GFN1-xTB (tight binding) run on SiSn (space group Cm, monoclinic) finished: mean atomic volume = 26.7 Å3/atom
GW (G0W0 from PBE) run on In₂GaP₃ (space group P3m1, trigonal), under uniaxial strain of +1.5% in the [0001] direction finished: theoretical minimum vertical band gap = 1.155 eV
optB88-vdW run on SnGe₇SSe₇ (space group Pm, monoclinic), under uniaxial strain of -0.75% in the [001] direction finished: theoretical minimum vertical band gap = 0.870 eV
r2SCAN run on MgZnO₂ (space group R3̄m, rhombohedral), +2% axial strain along [0001] at fixed cross-section finished: static relative permittivity = 17.5
PBEsol run on InPtZn (space group Imma, orthorhombic) finished: cell length a = 5.176 angstrom, cell parameter along the b axis = 5.460 angstrom, length of lattice vector c = 7.148 angstrom, density ρ = 12.34 g/cm³, avg. NN distance rNN = 2.719 angstrom, shortest Pt–neighbor distance in the first coordination shell = 2.594 angstrom
PBEsol run on Ag₃Cu₃Sn₂ (space group P6̄m2, hexagonal), under uniaxial strain of -1.2% in the [11̄00] direction finished: mean atomic volume = 16.1 Å3/atom
PBE run on PbFCl-type CaFCl (remark: doubtful) finished: mh* (harmonic average over directions) = 5.711 m_e
PET-OMAD-S (machine-learned potential) run on PbSrTi₂O₆ (space group P4/mmm, tetragonal) finished: frequency of the lowest Γ-point optical mode (negative values denote imaginary frequencies) = -123.8 cm⁻¹
r2SCAN run on BaCoF₄ (space group Cmc2₁, orthorhombic) finished: maximum spin magnetic moment on a single atom = 2.740 μB [measured: ordered moment = 3.4 μB (for Co, 4.7 K)]
PBEsol run on Zr₂Au₃In₃ (space group Amm2, orthorhombic) finished: formation enthalpy = -0.37 eV per atom
PBEsol run on Cd3Se2Te (space group Cmc21), -2.4% uniaxial strain along [100] finished: frequency of the lowest Γ-point optical mode (negative values denote imaginary frequencies) = 29.82 cm⁻¹
PBE run on Fe₇Co₄Ni₃ (space group P4/mmm, tetragonal), +2% axial strain along [001] at fixed cross-section finished: near-Fermi-level density of states (DOS, window half-width ≈ 0.4 eV) = 0.940 states/eV per atom, spin polarisation near the Fermi level = -62.15 %, maximum spin magnetic moment on a single atom = 2.815 μB, strain-induced change in total energy = 3.046 meV/atom, σ (uniaxial, tension positive) = 4.196 GPa
MACE-MPA-0 (machine-learned potential) run on Co₄TaZrSi₄ (space group C2/m, monoclinic) finished: formation enthalpy = -0.66 eV per atom
MACE-MPA-0 (machine-learned potential) run on Ba2AlNbO6 (space group P4/mmm) finished: Hill-averaged shear modulus GH = 92.07 GPa, polycrystalline Young's modulus (Hill) = 227.7 GPa, elastic tensor component C11 = 272.4 GPa, elastic tensor component C12 = 93.01 GPa, elastic tensor component C13 = 96.51 GPa, elastic tensor component C33 = 193.7 GPa
rev-vdW-DF2 run on ZrSSe (space group P3m1) finished: mean atomic volume = 23.8 Å3/atom
PBEsol run on Pb2ZrSnO6 (space group Amm2), -1% biaxial strain in the (001) plane finished: mean atomic volume = 13.9 Å3/atom
PBEsol run on NaAu2 (space group Fd-3m), at 2.5 GPa finished: cell length a = 7.771 angstrom, density ρ = 11.80 g/cm³, avg. NN distance rNN = 2.906 angstrom, shortest Au–neighbor distance in the first coordination shell = 2.748 angstrom, longest Au bond length in the first coordination shell = 2.748 angstrom, volumetric change = -2.630 % [measured: NaAu2 (C15 (Cu2Mg type), Fd-3m) at ambient pressure: a = 7.79 Å]
SevenNet-l3i5 (machine-learned potential) run on Ru₇Co (space group Pmmm, orthorhombic) finished: mean atomic volume = 13.7 Å3/atom
r2SCAN run on ZrGeO₄ (space group P4̄m2, tetragonal) finished: mean atomic volume = 10.7 Å3/atom [measured: ZrGeO4 (I41/a): volume = 10.41 Å³/atom (diffraction)]
PBE run on TiTaO4 (space group I-4m2), +2% uniaxial strain along [100], other dimensions held finished: avg. NN distance rNN = 2.006 angstrom, shortest O–neighbor distance in the first coordination shell = 1.978 angstrom, longest O bond length in the first coordination shell = 2.129 angstrom
LDA run on orthorhombic Mo₂C, +1% biaxial strain in (001), no Poisson relaxation finished: near-Fermi-level density of states (DOS, window half-width ≈ 0.4 eV) = 0.570 states/eV per atom, strain-induced change in total energy = 5.665 meV/atom, mean biaxial stress (tension positive) = 7.281 GPa
PBEsol run on Sc₂InGaSe₆ (space group R3, rhombohedral), under biaxial strain of +1% in the (0001) plane finished: mean atomic volume = 23.8 Å3/atom
PBE+U run on CsVMo2O8 (space group P-3m1), at 2 GPa finished: theoretical Eg = 0.00 eV
PBEsol run on HfO₂ (space group Pa3̄, cubic) (remark: doubtful) finished: avg. NN distance rNN = 2.093 angstrom, cell length a = 5.126 angstrom, ⟨d⟩ from the Hf site to its 6 NNs = 2.093 angstrom